{"compound": "SeS2", "space_group": "C2", "method": "PBE+D3(BJ)", "remark": "doubtful", "atomic volume [Å^3/atom]": 23.3}
{"compound": "In2SiS", "space_group": "R3m", "method": "LDA", "atomic volume [Å^3/atom]": 26.3}
{"compound": "PtNiGeSi", "space_group": "Pm, monoclinic", "method": "optB88-vdW", "atomic volume [Å^3/atom]": 15.0}
{"compound": "Sn₂W", "space_group": "P6₂22, hexagonal", "method": "r2SCAN", "atomic volume [Å^3/atom]": 19.4}
{"compound": "ordered Cd₀.₈Hg₀.₂Te", "space_group": "R3m, rhombohedral", "method": "MACE-MPA-0 (machine-learned potential)", "atomic volume [Å^3/atom]": 36.9}
{"compound": "PtPdNi2Si2Ge2", "space_group": "Pm", "method": "BLYP", "atomic volume [Å^3/atom]": 15.7}
{"compound": "BiSbS₂Te", "space_group": "P2/m, monoclinic", "method": "PET-MAD-S 1.6+D3(BJ) (machine-learned potential)", "atomic volume [Å^3/atom]": 27.7}
{"compound": "Hf3N4", "space_group": "Fd-3m", "method": "PET-MAD-S 1.6 (machine-learned potential)", "atomic volume [Å^3/atom]": 13.1, "measured": "Hf3N4 (I-43d): volume 10.75 Å³/atom (diffraction)"}
{"compound": "palladium monosilicide", "space_group": "P4/nmm, tetragonal", "method": "PBE", "atomic volume [Å^3/atom]": 14.5, "measured": "PdSi (Pnma): volume 14.51 Å³/atom (diffraction)"}
{"compound": "In₅AlAg₆O₁₂", "space_group": "P3̄1m, trigonal", "method": "MACE-MPA-0 (machine-learned potential)", "atomic volume [Å^3/atom]": 14.7}
{"compound": "ZnCdNi4O8", "space_group": "I-4m2", "method": "PBE", "atomic volume [Å^3/atom]": 10.7}
{"compound": "silver indium sulfide", "space_group": "P3m1, trigonal", "method": "PBEsol", "atomic volume [Å^3/atom]": 24.1, "measured": "AgInS2 (R-3m): volume 19.76 Å³/atom (diffraction)"}
{"compound": "calcium magnesium silicide", "space_group": "F4̄3m, cubic", "method": "MACE-MPA-0+D3(BJ) (machine-learned potential)", "atomic volume [Å^3/atom]": 23.6, "measured": "CaMgSi (Pnma): volume 22.68 Å³/atom (100 K, diffraction)"}
{"compound": "Pb₃CdO₄", "space_group": "P4mm, tetragonal", "method": "rev-vdW-DF2", "atomic volume [Å^3/atom]": 19.2}
{"compound": "ordered ZnTe₀.₇₅Se₀.₂₅", "space_group": "P4̄3m, cubic", "method": "MACE-MPA-0 (machine-learned potential)", "atomic volume [Å^3/atom]": 28.3}
{"compound": "Al₂InP₃", "space_group": "Imm2, orthorhombic", "method": "GFN1-xTB (tight binding)", "atomic volume [Å^3/atom]": 23.0}
{"compound": "W₃NbTe₈", "space_group": "Pm, monoclinic", "method": "PBE+D3(BJ)", "atomic volume [Å^3/atom]": 24.6}
{"compound": "rhombohedral antimony", "space_group": "R3̄m, rhombohedral", "method": "PBE", "atomic volume [Å^3/atom]": 31.9, "measured": "volume 29.96 Å³/atom (4 K, diffraction)"}
{"compound": "Zr₂Si₂SeS", "space_group": "P4mm, tetragonal", "method": "r2SCAN", "atomic volume [Å^3/atom]": 18.1}
{"compound": "zincblende beryllium sulfide", "method": "PBEsol", "atomic volume [Å^3/atom]": 14.2}
{"compound": "Zn₂Cd₂Mg₂SO₅", "space_group": "Cm, monoclinic", "method": "PBE", "atomic volume [Å^3/atom]": 15.1}
{"compound": "SnZrBa₂O₆", "space_group": "P4/mmm, tetragonal", "method": "PBEsol", "atomic volume [Å^3/atom]": 14.3}
{"compound": "indium oxide", "space_group": "C2/m, monoclinic", "method": "MACE-MPA-0 (machine-learned potential)", "atomic volume [Å^3/atom]": 13.7, "measured": "In2O3 (R-3c): volume 12.61 Å³/atom (diffraction)"}
{"compound": "ReMoP2I2", "space_group": "Pmc21", "method": "r2SCAN+D3(BJ)", "atomic volume [Å^3/atom]": 22.4}